Computed values

At the PBE+D4 level, LiAg7O4 in C2/m shows a calculated band gap of 0.5 eV.

According to r2SCAN+rVV10, Cd3Ga2Pt3 in Pmm2, No. 25 (-0.8% [001] uniaxial strain) has a calculated band gap of 0.0 eV.

At the r2SCAN+rVV10 level, AlAs2In4Sb3 in Cm, No. 8 shows a calculated band gap of 0.3 eV.

According to GGA-PBEsol, CdMgO2 in P3m1, No. 156 (constrained to the MgZnO2 lattice) has a calculated band gap of 0.9 eV.

According to PBE0, cubic PbTiO3 in Pm-3m (at 8 GPa) has a calculated band gap of 3.3 eV.

According to r2SCANh, Cs2MnS2 in Ibam has a calculated band gap of 2.9 eV.

According to GGA-PBE, GeSi2Sn in Pmm2, No. 25 has a calculated band gap of 0.0 eV.

At the HSE level, germanium shows a calculated band gap of 0.4 eV.

At the GW (G0W0 from PBEsol) level, rutile-type zirconium oxide in P42/mnm, No. 136 shows a calculated band gap of 5.1 eV. Experiment gives ZrO2 (phase not stated) a band gap of 5.8 eV (gate oxide).

At the GGA-PBEsol level, AlGa2N3 in P3m1, No. 156 shows a calculated band gap of 2.4 eV. In the lab, AlGa2N3 (alloy, P63mc) shows a band gap of 4.09 eV (film, photoluminescence peak).

At the r2SCAN0 level, rubidium hexaiodostannate(IV) in Fm-3m, No. 225 shows a calculated band gap of 1.7 eV.

At the r2SCAN+D3(BJ) level, B5In3N8 in P3m1, No. 156 shows a calculated band gap of 0.0 eV.

According to PW91, Ca4Al6O12S in I-43m has a calculated band gap of 3.7 eV.

At the GGA-PBEsol level, GaTiTaO6 in P42nm (at 5 GPa) shows a calculated band gap of 1.8 eV.

According to optB88-vdW, cubic perovskite lanthanum titanium trioxide (+1.2% isotropic strain within the (001) plane) has a calculated band gap of 0.0 eV. Measurements on unstrained LaTiO3 (phase not stated) find a band gap of 0.2 eV (Mott insulating phase, approximate).

At the DFT-LDA level, tetragonal tungstic oxide in P4/nmm, No. 129 (-1.6% isotropic strain within the (001) plane) shows a calculated band gap of 0.6 eV. Experimentally, WO3 (P21/c) has a band gap of 2.8 eV (n-type).

At the PBE+D3(BJ) level, WVO4 in P-6m2 shows a calculated band gap of 0.0 eV.

At the GGA-PBE level, CoCuHf4 in C2/m, No. 12 shows a calculated band gap of 0.0 eV.

According to HSE06@PBE, anatase hafnium dioxide has a calculated band gap of 6.2 eV. In experiments on HfO2 (phase not stated), the band gap is 5.8 eV (approximate value).

According to GGA-PBE, PdPtSi2 in Pmn21, No. 31 ([001], [100] shear strain component = +3.38%) has a calculated band gap of 0.0 eV.

At the rev-vdW-DF2 level, MoSeTe in R3m, No. 160 shows a calculated band gap of 0.7 eV.

At the SCAN level, HgPbSTe in P4/mmm, No. 123 shows a calculated band gap of 0.0 eV.

At the AM05 level, GaO4V2 in Fd-3m, No. 227 shows a calculated band gap of 0.0 eV.

At the PBE0 level, InGa3TeSe3 in P3m1 (-0.75% biaxial strain in the (0001) plane) shows a calculated band gap of 2.0 eV.